HSE06 predicts that RbCuZnS2 (space group Cmme) has a calculated band gap of 3.36 eV.

HSE06 gives CuPdSe3 (space group No. 11) a calculated band gap of 0.00 eV.

HSE06 predicts that CsKNa2S2 (space group No. 99) has a calculated band gap of 3.38 eV.

HSE06 gives K2MgV3F12 (space group No. 12) a calculated band gap of 0.00 eV.

r2SCAN predicts that ScMgPd4In2 (space group No. 166) has a calculated band gap of 0.00 eV.

r2SCAN gives V2MnFe (space group No. 225) a calculated band gap of 0.00 eV.

r2SCAN+rVV10 predicts that KEuZnS3 (space group No. 63) has a calculated band gap of 0.00 eV.

HSE06 gives BaBi2Nb2O9 (space group No. 36) a calculated band gap of 3.63 eV. Measurements on BaBi2Nb2O9 (I4/mmm) find a band gap of 3.2 eV (powder, UV-visible absorption).

HSE06 gives BaCr6S8 (space group No. 148) a calculated band gap of 0.71 eV.

GW (G0W0@r2SCAN) gives Sr3GeO (space group No. 74) a calculated band gap of 0.84 eV.

r2SCAN predicts that NbFe3 (space group No. 166) has a calculated band gap of 0.00 eV.

HSE06 predicts that Cs3Sr2CeSe6 (space group No. 12) has a calculated band gap of 0.00 eV.

r2SCAN gives Sr2Cu4Zn3Ga (space group No. 115) a calculated band gap of 0.00 eV.

HSE06 predicts that Sb6O5F8 (space group P1) has a calculated band gap of 4.33 eV.

r2SCAN gives AcNiZn2 (space group Cmcm) a calculated band gap of 0.00 eV.

HSE06 gives Ca3P3N7 (space group P2/c) a calculated band gap of 4.60 eV.

HSE06 predicts that NaCdZn2F7 (space group No. 74) has a calculated band gap of 5.10 eV.

HSE06 gives C2PCl9 (space group R-3m) a calculated band gap of 4.70 eV.

HSE06 gives C32H24N6O2 (space group P-1) a calculated band gap of 3.92 eV.

HSE06 gives PbHgTc2O8 (space group R-3m) a calculated band gap of 1.35 eV.

r2SCAN predicts that Mg3MnTa3N8 (space group No. 166) has a calculated band gap of 0.00 eV.

HSE06 gives MnTi(PO4)2 (space group No. 11) a calculated band gap of 2.91 eV.

r2SCAN+rVV10 predicts that NaSc3Br8 (space group No. 36) has a calculated band gap of 0.35 eV.

r2SCAN+rVV10 predicts that LaAg2Sb2 (space group Cmcm) has a calculated band gap of 0.00 eV.

HSE06 gives colusite Cu13Ge3WS16 a calculated band gap of 0.00 eV.

HSE06 gives Ca2AgF6 (space group P42/mnm) a calculated band gap of 2.68 eV.

HSE06 predicts that Cs2BeO2 (space group No. 12) has a calculated band gap of 3.83 eV.

r2SCAN+U gives CsLuMnO3 (space group No. 63) a calculated band gap of 2.25 eV.

HSE06 gives Zr2SnSiTe2 (space group No. 115) a calculated band gap of 0.00 eV.

r2SCAN+U predicts that Ra2UZrO6 (space group No. 225) has a calculated band gap of 1.59 eV.

r2SCAN+rVV10 predicts that TlZnSbCl6 (space group No. 149) has a calculated band gap of 3.29 eV.

HSE06 predicts that MnSe2 (space group Cmce) has a calculated band gap of 0.00 eV.